Compound & Space group & Case & Theory & Remark & Computed band gap Eg [eV] & lab value \\
\hline
TaOBr3 & Aem2 & - & r2SCAN+D3(BJ) & - & 2.6 & - \\
triclinic C18H4Br4N4S4 & P-1 & - & HSE06+D3(BJ) & - & 2.0 & - \\
monoclinic CrZr5N6 & C2/m & - & LDA & not the ground state & 0.0 & - \\
rhombohedral In5N2As2Sb & R3m & ε = +2% along [0001], all other strain components zero & HSE06 & - & 0.0 & - \\
tetragonal Ag4Sr & I4/mmm & -1.6% (100) biaxial strain & PBEsol & - & 0.0 & - \\
rhombohedral SbP3 & R3 & - & r2SCAN & - & 1.0 & - \\
orthorhombic CrCa3N3 & Cmcm & fixed Ca3TiN3 cell & PBEsol & - & 0.0 & - \\
monoclinic Al2Cu2GeO6 & C2/m & - & r2SCAN & - & 1.8 & - \\
cubic Ga3MnSr & Pm-3m & - & HSE06 & - & 0.0 & - \\
cubic AlHf3 & Pm-3n & - & r2SCAN+D3(BJ)-ATM & - & 0.0 & - \\
monoclinic BiSbP2Te6 & Cm & -4.5% (100) biaxial strain & PBEsol+D3(BJ) & - & 0.0 & - \\
monoclinic RuV10 & C2/m & (001) plane strained biaxially by +2%, remaining dimensions unchanged & HSE06 & - & 0.0 & - \\
stannite-type SnHgCu2S4 & - & -4.5% strain applied along the [100] axis & HSE06 & - & 0.8 & unstrained SnHgCu2S4 (I-42m): optical gap 0.9 eV (at an unstated temperature) \\
orthorhombic Ga2NP & Pmn21 & - & WC & - & 0.0 & - \\
Sc3Cd2In & P4/mmm & - & LAK & - & 0.0 & - \\
orthorhombic C2H3P & Cmc21 & - & HSE12 & - & 5.0 & - \\
tetragonal CuNiZrSi2 & I-4m2 & - & AM05 & - & 0.0 & - \\
hexagonal Al2CaAs2 & P63/mmc & fixed CaTl2As2 cell & PBEsol & - & 0.0 & - \\
rhombohedral LaH2Br & R-3m & strained +0.75% in shear between [11-20] and [0001] & HSE06+D3 & - & 3.2 & - \\
monoclinic Sr2SiCN4 & C2/m & - & PBEsol & - & 1.5 & - \\
BaTaIrO6 & P312 & - & PBEsol & - & 0.0 & - \\
orthorhombic silver thioarsenate & Pmn21 & pressurized to 1 GPa & HSE06 & - & 1.7 & - \\
monoclinic Ag2B2S2TeSe & C2 & - & AM05 & - & 1.1 & - \\
monoclinic C8H4Cl2N2 & C2/c & - & LDA & - & 2.5 & - \\
monoclinic TiSeS4 & P2/m & -2.4% (100) biaxial strain & r2SCAN & - & 0.7 & - \\
monoclinic Tl2SiS3 & C2/m & - & HSE06 & - & 2.8 & Tl2SiS3 (P-1): band gap 2.6 eV \\
hexagonal silicon disulfide & P6322 & - & BLYP & - & 0.9 & - \\
Zn2In2GaGe & P1 & +1.6% biaxial strain in the (001) plane & HSE06 & - & 0.0 & - \\
trigonal SnCdBr6 & P-3 & - & HSE06 & - & 1.6 & - \\
hexagonal GeSb4Te7 & P-3m1 & +6.75% shear strain between [11-20] and [1-100] & B1WC & doubtful & 0.5 & GeSb4Te7 (amorphous): optical gap 0.5 eV (film, optical transmission) \\
cubic CdMgGe & F-43m & - & HISS & - & 0.2 & - \\
trigonal Zn5MgSe2Te4 & P3m1 & +0.75% strain applied along the [1-100] axis & M06-SX & - & 1.7 & - \\